First-principles data

orthorhombic Nb5 W1 (Cmmm) / WC / DOS within ~0.4 eV of EF: 1.224 states/eV per atom
orthorhombic Cu1 Mg1 O2 (Cmme) / OFR2 / DOS within ~0.4 eV of EF: 0.270 states/eV per atom
TiZn2Si (C2/m) / HSE12+SOC / DOS within ~0.4 eV of EF: 0.220 states/eV per atom
hexagonal Ni6 Si4 Zr1 (P-6m2) / HSE12s / DOS within ~0.4 eV of EF: 0.358 states/eV per atom
orthorhombic In1 Mg1 Y1 Zn2 (F222) / DFT-PBEsol / DOS within ~0.4 eV of EF: 0.472 states/eV per atom / highest zone-center phonon frequency of the computed cell: 286.9 1/cm
hexagonal ordered NbSe1.5Te0.5 (P-6m2) / rVV10 / DOS within ~0.4 eV of EF: 0.825 states/eV per atom / polycrystalline shear modulus in the Voigt-Reuss-Hill approximation: 13.31 GPa / VRH-averaged elastic modulus E: 36.04 GPa / elastic modulus C11: 91.38 GPa / elastic modulus C12: 41.37 GPa / elastic modulus C13: 21.06 GPa
monoclinic Ge3 S2 Se1 Y6 (C2/m) / DFT-PBEsol / DOS within ~0.4 eV of EF: 0.305 states/eV per atom / polycrystalline shear modulus in the Voigt-Reuss-Hill approximation: 43.39 GPa / VRH-averaged elastic modulus E: 109.5 GPa / highest zone-center phonon frequency of the computed cell: 240.9 1/cm / formation energy referenced to the R-3m phases of Y2GeSe and Y2GeS: 3.997 meV per atom / Poisson's ratio (Hill): 0.262
B2 RuGa (Pm-3m) / r2SCAN+rVV10 / DOS within ~0.4 eV of EF: 0.809 states/eV per atom
trigonal Ba3 Fe2 O9 Pb1 (P-3m1) / HSE12s (remark: not the ground state) / DOS within ~0.4 eV of EF: 0.077 states/eV per atom / spin polarization P close to the Fermi level: 97.45 % / largest local magnetic moment (spin contribution): 3.966 Bohr magnetons
tetragonal Al6 Co3 Ni1 Ti2 (I4mm) / WC / DOS within ~0.4 eV of EF: 0.639 states/eV per atom
cubic CrTe2 (chromium ditelluride) (Pa-3) / DFT (LDA) / DOS within ~0.4 eV of EF: 0.707 states/eV per atom / spin polarization P close to the Fermi level: 1.96 % / largest local magnetic moment (spin contribution): 2.720 Bohr magnetons
monoclinic Cu1 Ir2 Rh2 (Cm) / WC / DOS within ~0.4 eV of EF: 1.080 states/eV per atom
tetragonal Hf1 N6 Nb1 Ti4 (P4/mmm) / DFT (LDA) / DOS within ~0.4 eV of EF: 0.429 states/eV per atom
monoclinic Mg6 Nb1 Pb3 Ti2 (C2/m) / HISS / DOS within ~0.4 eV of EF: 0.333 states/eV per atom / formation energy referenced to the P4/mmm phases of Mg2TiPb and Mg2NbPb: -1.260 meV per atom
orthorhombic La1 Mg2 O2 Sc3 Zr2 (Fmmm) / DFT-PBEsol / DOS within ~0.4 eV of EF: 0.648 states/eV per atom / polycrystalline shear modulus in the Voigt-Reuss-Hill approximation: 55.64 GPa / VRH-averaged elastic modulus E: 139.2 GPa / highest zone-center phonon frequency of the computed cell: 460.3 1/cm / Poisson's ratio (Hill): 0.251 / polycrystalline P-wave velocity: 5.921 km s⁻¹
tetragonal B1 Pt2 (P4/mmm) / r2SCAN+rVV10 / DOS within ~0.4 eV of EF: 0.264 states/eV per atom
hexagonal C1 Mo1 N1 Ti1 (P-6) / DFT-PBEsol / DOS within ~0.4 eV of EF: 0.450 states/eV per atom
In2Ge2ScGaSe6 (C2) / TM / DOS within ~0.4 eV of EF: 0.251 states/eV per atom
Y2Zn4Al3Ga (C222) / DFT-r2SCAN / DOS within ~0.4 eV of EF: 0.246 states/eV per atom / highest zone-center phonon frequency of the computed cell: 323.3 1/cm / formation energy referenced to the I4/mmm phases of YZn2Ga2 and YZn2Al2: -0.743 meV per atom
orthorhombic FeP2 (iron diphosphide) (Immm) / DFT-PBEsol / DOS within ~0.4 eV of EF: 0.387 states/eV per atom / highest zone-center phonon frequency of the computed cell: 392.4 1/cm
tetragonal Co3 Ni1 Si2 (P-4m2) / DFT (LDA) / DOS within ~0.4 eV of EF: 1.071 states/eV per atom
monoclinic Au1 Nb2 Ta2 (C2/m) / DFT-HSE06 / DOS within ~0.4 eV of EF: 0.689 states/eV per atom / highest zone-center phonon frequency of the computed cell: 227.3 1/cm / formation energy referenced to the I4/m phases of Ta4Au and Nb4Au: -3.556 meV per atom
Cu4O3 (I41/amd) / WC / DOS within ~0.4 eV of EF: 0.453 states/eV per atom / spin polarization P close to the Fermi level: 3.64 % / largest local magnetic moment (spin contribution): 0.232 Bohr magnetons; vs observed: ordered moment 0.46 μB (single crystal, for Cu, single-crystal neutron diffraction)
Y6P3TeS2 (C2/m), +1.12% shear strain between [100] and [010] / optB86b-vdW / DOS within ~0.4 eV of EF: 0.344 states/eV per atom
Zr4C3P (Pm-3m) / WC / DOS within ~0.4 eV of EF: 0.241 states/eV per atom
Sr2Ag4AlPbGe2 (C2) / DFT-HSE06 / DOS within ~0.4 eV of EF: 0.282 states/eV per atom / formation energy referenced to the Imm2 phases of SrAg2PbGe and SrAg2AlGe: -6.374 meV per atom
trigonal Mo3 S2 Se6 V1 (P3m1) / DFT (LDA) / DOS within ~0.4 eV of EF: 0.219 states/eV per atom / spin polarization P close to the Fermi level: -2.90 % / largest local magnetic moment (spin contribution): 0.400 Bohr magnetons
rhombohedral Cr1 Hf2 Mo3 (R-3m) / DFT (LDA) / DOS within ~0.4 eV of EF: 0.639 states/eV per atom
monoclinic Mo2 N3 Ti1 Zr6 (C2/m) / r2SCAN+D3(BJ)-ATM / DOS within ~0.4 eV of EF: 0.658 states/eV per atom / formation energy referenced to the Immm phases of MoZr2N and TiZr2N: -18.68 meV per atom
orthorhombic B2 Ni1 Rh2 Sc1 (Cccm) / DFT-r2SCAN / DOS within ~0.4 eV of EF: 0.374 states/eV per atom / highest zone-center phonon frequency of the computed cell: 762.5 1/cm
tetragonal Co8 Ni1 Rh1 (P4/m) / DFT-r2SCAN / DOS within ~0.4 eV of EF: 0.902 states/eV per atom / spin polarization P close to the Fermi level: -68.61 % / highest zone-center phonon frequency of the computed cell: 250.4 1/cm / largest local magnetic moment (spin contribution): 2.003 Bohr magnetons / formation energy referenced to the I4/m phases of RhCo4 and NiCo4: 4.563 meV per atom
trigonal ordered Mg0.5Zn0.5Te (P-31m) / DFT-PBEsol / DOS within ~0.4 eV of EF: 0.249 states/eV per atom